Calculated properties

crystal	space group	case	theory	result	expt.
MgY2C2	P-6m2	indium-for-magnesium substitution (InMg), 1 in 7	PBEsol	unit cell dimension a 3.737 Å; c lattice constant 7.423 Å; doped-site bond distance d_avg, averaged over the 3 nearest neighbours 2.204 Å; change in cell volume per atom 0.353 %	-
TaNb3C2N2	Pm	boron-for-carbon substitution (BC) (next to 4 Nb and 2 Ta), 12.5% B	PBEsol	unit cell dimension a 5.175 Å; unit-cell edge length b 2.985 Å; c lattice constant 5.707 Å; doped-site bond distance d_avg, averaged over the 6 nearest neighbours 2.260 Å; change in cell volume per atom 0.681 %	-
PbSb2O6	P-31m	-	PBE	unit cell dimension a 5.397 Å; c lattice constant 5.469 Å; D_calc 6.580 g/cm3; avg. NN distance rNN 2.094 Å; shortest interatomic distance 2.031 Å	a = 5.295, c = 5.372 Å (single crystal, single-crystal X-ray diffraction)
diamond-cubic germanium	Fd-3m	arsenic at a substitutional site (AsGe), 6.25% As	PBE	unit cell dimension a 5.802 Å; doped-site bond distance d_avg, averaged over the 4 nearest neighbours 2.569 Å; change in cell volume per atom 1.812 %	-
ZnCd3S4	Cm	-	r2SCAN	unit cell dimension a 15.06 Å; unit-cell edge length b 4.059 Å; c lattice constant 7.066 Å	-
CsRbSnF6	P3m1	-	PBEsol	unit cell dimension a 6.182 Å; c lattice constant 4.921 Å; D_calc 4.599 g/cm3; avg. NN distance rNN 2.218 Å; shortest interatomic distance 1.987 Å	-
InN (indium mononitride)	-	(10-10) thin film, about 12 Å thick	PBEsol	unit cell dimension a 3.531 Å; unit-cell edge length b 5.703 Å; avg. NN distance rNN 2.104 Å; thickness between the outermost atoms 10.21 Å	-
SrAl2Si2	P-3m1	zinc-for-aluminum substitution (ZnAl), 1 in 12	PBEsol	unit cell dimension a 4.166 Å; c lattice constant 7.363 Å; doped-site bond distance d_avg, averaged over the 4 nearest neighbours 2.537 Å; change in cell volume per atom -0.101 %	-
HfW2TiO8	P2/m	-	PBEsol	unit cell dimension a 4.812 Å; unit-cell edge length b 2.928 Å; c lattice constant 9.631 Å; D_calc 8.836 g/cm3; avg. NN distance rNN 1.986 Å; conventional unit-cell parameter β 91.46 °	-
Nb2AlC MAX phase	-	-	PBEsol	unit cell dimension a 3.088 Å; c lattice constant 13.85 Å	a = 3.107, c = 13.888 Å (X-ray diffraction)
antiperovskite Ca3SnO	Pm-3m	P substituting for O, 1 in 7	PBE	unit cell dimension a 4.927 Å; doped-site bond distance d_avg, averaged over the 6 nearest neighbours 2.630 Å; change in cell volume per atom 4.922 %	-
Hf3TaNb2N6	P3m1	sulfur-for-nitrogen substitution (SN) (site 1 of 6), 5.56% S	r2SCAN	unit cell dimension a 3.064 Å; c lattice constant 16.80 Å; doped-site bond distance d_avg, averaged over the 6 nearest neighbours 2.396 Å; change in cell volume per atom 2.529 %	-
Pt3Pd3GeSi2	P31m	-	PBE	unit cell dimension a 6.496 Å; c lattice constant 3.727 Å	-
CsCl-type YCu	-	lanthanum-for-yttrium substitution (LaY), 6.25% La	PBEsol	unit cell dimension a 3.433 Å; doped-site bond distance d_avg, averaged over the 8 nearest neighbours 3.040 Å; change in cell volume per atom 0.821 %	-
CoNiTe2	P-3m1	-	PBE	unit cell dimension a 3.997 Å; c lattice constant 5.295 Å	-
Ru2IrAg	Pmmm	palladium-for-ruthenium substitution (PdRu), 6.25% Pd	PBE	unit cell dimension a 2.725 Å; unit-cell edge length b 3.890 Å; c lattice constant 5.647 Å; doped-site bond distance d_avg, averaged over the 12 nearest neighbours 2.795 Å; change in cell volume per atom 0.211 %	-